Task: estimate the DFT-PBE result for cubic Si in Pm-3m.
Answer: cell volume per atom 16 A^3/atom
Measurements on Si (Fd-3m) find a volume of 20.02 Å³/atom (diffraction).